First-principles data

Ga2Te5 [I4/m, tetragonal], +1.2% (001) biaxial strain | HSE06 | theoretical minimum vertical band gap: 1.775 eV [lab value: Ga2Te5 (I4/m): smallest direct gap 1.36 eV (film, optical absorption corrected for scattering)]
Ga2Al3N5 [Imm2], at 20 GPa | HSE06 | theoretical minimum vertical band gap: 4.703 eV [lab value: Al0.6Ga0.4N (alloy, wurtzite, P63mc): band gap 4.72 eV (film, 295 K, optical transmission)]
GaIn4P2As3 [Imm2] | HSE06 | theoretical minimum vertical band gap: 0.800 eV
Ga2AlP3 [P3m1] | HSE06 | theoretical minimum vertical band gap: 2.353 eV
BeAg2TiSe4 [I-42m, tetragonal] | DD-RSH-CAM | theoretical minimum vertical band gap: 2.324 eV
Cs2ZnGeTe4 [I-42m, tetragonal] | vdW-DF-C09 | theoretical minimum vertical band gap: 0.829 eV
orthorhombic CdP2, (001) biaxial strain, ε∥ = +2.4%, ε⊥ = 0 | HSE06 | theoretical minimum vertical band gap: 2.397 eV | strain energy Es: 11.70 meV atom⁻¹ | mean in-plane stress (negative in compression): 3.152 GPa [lab value: unstrained CdP2 (P43212): band gap 2.02 eV (single crystal, 293 K)]
α-AgGaO2 [R-3m, rhombohedral], pressure: 2.5 GPa | GLLB-SC | theoretical minimum vertical band gap: 2.848 eV [lab value: AgGaO2 (β, Pna21) at ambient pressure: band gap 2.1 eV]
NaLaO2 [R3m, rhombohedral] | DSH | theoretical minimum vertical band gap: 6.786 eV
Sr2Ca4TeSe5 [C2, monoclinic] | LDA | theoretical minimum vertical band gap: 2.351 eV
Ge2STe [R-3m, rhombohedral] | LDA | theoretical minimum vertical band gap: 0.218 eV
AlBNP [Pmc2_1, orthorhombic] | GW (G0W0 from r2SCAN) | theoretical minimum vertical band gap: 2.088 eV